When Br1 Ca1 Mn1 Sb1 in Pmm2 is calculated with MACE-MPA-0 (machine-learned potential) (remark: not the ground state), the bulk modulus K is 35 GPa.
We ran GGA-PBEsol on Pb1 Se1 Te1 Zn1 in P3m1 and found that its orientationally averaged effective hole mass (harmonic average) is 0.486 m₀.
We ran GGA-PBEsol on Mg1 O6 Sn2 Te1 in Fm-3m and found that its V/N is 12 Å³ per atom.
When hexagonal gallium(III) phosphide is calculated with LDA (remark: doubtful: it includes the strain energy of another functional's geometry), the energy relative to zinc blende is 9.54 meV per atom.
We ran GFN1-xTB (tight binding) on ZrV4N5 in R-3m (remark: doubtful: it relaxed to a cell whose proportions differ from the given one's by over 8%) and found that its V/N is 9 Å³ per atom.
We ran PET-MAD-S 1.6 (machine-learned potential) on As2 Na2 Sn1 in Ibam and found that its lowest zone-centre optic mode frequency (negative when imaginary) is -33.70 1/cm.
Experimentally, unstrained BaZr0.5Sn0.5O3 (alloy, Pm-3m) has a band gap of 4.2 eV (UV-vis diffuse reflectance at room temperature). We ran HSE06@PBE on Ba2 O6 Sn1 Zr1 in P4/mmm (+3% [001] uniaxial strain, lateral dimensions fixed) and found that its calculated energy gap is 3.5 eV.
We ran GGA-PBEsol on Fe$_2$AlO$_4$ spinel (sheared by +3.6% between the [001] and [110] axes) and found that its electronic density of states near the Fermi level (within about 0.4 eV) is 0.431 states/eV per atom, its largest single-site spin moment (m$_{max}$) is 3.808 μB, its strain energy is 3.089 meV per atom and its σ$_{shear}$ is 2.689 GPa.
In the lab, CuI (F-43m) shows a band gap of 2.95 eV (298 K). When zincblende copper iodide is calculated with GGA-PBE, the calculated smallest valence-to-conduction band gap at the same k-point is 1.283 eV.
When Co1 Ni1 Si4 in P4/mmm ((001) in-plane biaxial strain of +2%, no out-of-plane cell relaxation) is calculated with GGA-PBE, the electronic density of states near the Fermi level (within about 0.2 eV) is 0.197 states/eV per atom.
We ran SevenNet-0+D3(BJ) (machine-learned potential) on Ge1 O7 Si1 Y2 in Cm (remark: without LO-TO splitting) and found that its highest Γ-point phonon frequency is 996 1/cm.
We ran MACE-MPA-0 (machine-learned potential) on TiN (titanium mononitride) ((110) in-plane biaxial strain of +3%, no out-of-plane cell relaxation) and found that its strain energy is 29.64 meV per atom and its mean in-plane normal stress in the tension-positive convention is 15.72 GPa.
We ran GGA-PBE on SrCaRu2O6 in I-42m (+3% uniaxial strain along [100], other dimensions held) and found that its electronic density of states near the Fermi level (within about 0.2 eV) is 0.485 states/eV per atom, its electron spin polarization in an energy window around E$_F$ is -48.39 %, its largest single-site spin moment (m$_{max}$) is 1.349 μB, its strain energy is 7.284 meV per atom and its tension-positive uniaxial stress is 6.724 GPa.
We ran PBE+D3(BJ) on AuO$_2$ (gold dioxide) in Cmcm (uniaxially strained by -0.8% along [100]) and found that its electronic density of states near the Fermi level (within about 0.2 eV) is 0.772 states/eV per atom, its strain energy is 0.834 meV per atom and its tension-positive uniaxial stress is -2.499 GPa.
We ran SevenNet-0 (machine-learned potential) on Si1 Sn7 in P3m1 (ε$_{biax}$ = +0.75% in the (0001) plane) and found that its strain energy is 0.761 meV per atom and its mean in-plane normal stress in the tension-positive convention is 0.468 GPa.
When a sheet of SbI3 (+1.6% biaxial strain in its plane) is calculated with LDA, the ionization potential (IP) is 6.2 eV.
When HfZr2TiO8 in Amm2 is calculated with GGA-PBEsol, the ΔE$_f$ is -3.4 eV per atom.
We ran SevenNet-l3i5 (machine-learned potential) on Mn3 Pt1 Zn4 in Cmmm and found that its V/N is 14 Å³ per atom.
Measurements on Li2CuO2 (Immm) find an ordered moment of 0.96 μB (orthorhombic Immm, for Cu, powder neutron diffraction). When Li$_2$CuO$_2$ (lithium cuprate) in Immm is calculated with PBE+D3(BJ), the largest single-site spin moment (m$_{max}$) is 0.710 μB.
We ran GGA-PBE on K1 Na1 O6 Ta2 in P4/mmm and found that its elastic stiffness constant C$_{33}$ is 428.9 GPa and its elastic stiffness constant C$_{44}$ is 82.66 GPa.
We ran GGA-PBE on Mn1 Mo1 Ti2 in P2/m and found that its V/N is 15 Å³ per atom.
When Co2 Pd1 Pt1 in Cmmm (uniaxially strained by -1% along [001]) is calculated with EAM (force field), the V/N is 13 Å³ per atom.
When Cu2NiSnS4 in I-4 (-2.25% biaxial strain in the (001) plane) is calculated with GGA-PBEsol, the (001) out-of-plane strain is 3.115 %.
We ran GGA-PBE on Bi1 Na1 Te2 in R-3m and found that its calculated energy gap is 1.0 eV.
We ran PBE+D4 on Al1 Ga6 In1 N8 in P-42m (ε$_{biax}$ = +1% in the (001) plane) and found that its V/N is 12 Å³ per atom.
When monoclinic potassium hexachlorostannate(IV) is calculated with GGA-PBE, the total energy with respect to the Fm-3m structure is -13.62 meV per atom.
When Co5Ni3Si2Ge2 in Pmm2 is calculated with AM05, the electronic density of states near the Fermi level (within about 0.4 eV) is 0.892 states/eV per atom, the electron spin polarization in an energy window around E$_F$ is -5.88 % and the largest single-site spin moment (m$_{max}$) is 0.184 μB.
We ran r²SCAN on Cr1 F8 Li3 Na2 in R-3m and found that its largest single-site spin moment (m$_{max}$) is 2.870 μB.
We ran AM05 on FeIr2Sn3 in Cmmm (on the lattice of FeCo2Sn3) and found that its net magnetization is 0.2 Bohr magnetons per atom.
In experiments on ZnSe (P63mc), the density is 5.26 g/cm³ (wurtzite, 300 K) and a = 4.01, c = 6.54 Å (wurtzite). We ran r²SCAN on 2H-zinc(II) selenide and found that its density is 5.269 g/cm^3, its average nearest-neighbor distance is 2.453 Å, its a-axis lattice constant is 3.999 Å, its unit-cell parameter c is 6.570 Å and its ⟨d⟩ from the Zn site to its 4 NNs is 2.454 Å.
Measurements on Co1 Fe1 (Pm-3m) find a volume of 11.66 Å³/atom (diffraction). When Co1 Fe1 in Cmme is calculated with PET-OMat-S (machine-learned potential), the V/N is 11 Å³ per atom.
In the lab, unstrained La2C3 (I-43d) shows a volume of 17.14 Å³/atom (diffraction). When La$_2$C$_3$ (lanthanum sesquicarbide) in I-43d (uniaxially strained by -1% along [111]) is calculated with MACE-MPA-0 (machine-learned potential), the V/N is 17 Å³ per atom.